Computed values

| crystal | space group | case | functional | remark | result | experiment |
|---|---|---|---|---|---|---|
| hafnium titanium nitride (HfTiN2) | Pmmn, #59 | - | SevenNet-l3i5 (machine-learned potential) | - | cell volume per atom 10.7 Å³/atom | - |
| lead silicide (PbSi11) | Cm, #8 | - | PBE | - | ⟨d_NN⟩ (Pb site, 4-fold coordination) 2.604 Å | - |
| MgCd2Zn2S5 | R3m | at 4 GPa | PBE | - | m_e* 0.18 m_e | - |
| CoPdNi2 | Pmm2 | -1.2% biaxial strain in the (010) plane | PBE | - | net magnetic moment μ 0.87 μB/atom | - |
| zinc metasilicate | Imm2, #44 | - | GLLB-SC | - | harmonic average of the effective mass of holes over crystal directions 1.093 m_e | - |
| Fe-Cd-In compound FeCdIn8 | C222, #21 | +5.4% shear strain between [010] and [100] | PBEsol | - | mean NN distance 2.699 Å; minimum first-shell distance around In 2.641 Å; maximum first-shell bond length around indium 3.559 Å | - |
| tin arsenide (Sn3As5) | R3m, #160 | at 1 GPa | PBEsol | doubtful | N(E) within ~0.2 eV of E_F 0.296 states/eV per atom | - |
| SiSn | P-3m1 | - | PET-OMAD-S (machine-learned potential) | - | C44 21.96 GPa | - |
| Ba2SrCaTi4O12 | I4/mmm | -3% biaxial strain in the (110) plane | PBEsol | - | average in-plane normal stress (+ tensile, − compressive) -12.62 GPa | - |
| Pt-Pb compound PtPb4 | P4/nbm, #125 | -2.25% biaxial strain in the (100) plane | PBEsol | - | unit-cell edge length c 5.751 Å; crystal density 13.11 g/cm³; mean NN distance 2.875 Å; minimum first-shell distance around Pb 2.875 Å; maximum first-shell bond length around lead 3.739 Å; (100) out-of-plane strain 2.414 % | unstrained PtPb4 (P4/nbm): a = 6.695, c = 6.009 Å (X-ray diffraction) |
| titanium dioxide | P3_221, #154 | - | PET-OMat-S+D3(BJ) (machine-learned potential) | - | cell volume per atom 17.3 Å³/atom | TiO2 (P42/mnm): volume 10.41 Å³/atom (diffraction) |
| Ac2ZnHg | Fm-3m | - | PET-OMat-S (machine-learned potential) | - | modulus of rigidity (Hill average) 14.85 GPa; VRH Young's modulus 39.70 GPa; C11 51.47 GPa; C12 35.23 GPa; C44 22.22 GPa; Poisson's ratio from the Hill-averaged bulk and shear moduli 0.337 | - |
| Ag-Cu-Al compound AgCuAl2 | P-6m2, #187 | - | PET-MAD-S 1.6 (machine-learned potential) | - | cell volume per atom 15.0 Å³/atom | - |
| InNbP2Br2 | P2/m, #10 | - | LDA | doubtful | N(E) within ~0.2 eV of E_F 0.509 states/eV per atom | - |
| Fe-Ni compound Fe2Ni5 | R-3m, #166 | - | MACE-MPA-0 (machine-learned potential) | - | formation enthalpy 0.03 eV/atom | - |
| alpha-cristobalite germania | - | +0.5% uniaxial strain along [110] | PBEsol | - | softest optical mode frequency at q = 0 (negative if unstable) 69.07 cm⁻¹; average high-frequency dielectric constant 2.955; mean long-wavelength refractive index 1.719 | unstrained GeO2 (P42/mnm): electronic permittivity 4.4 (along c); unstrained GeO2 (amorphous): refractive index 1.607 (at 589 nm) |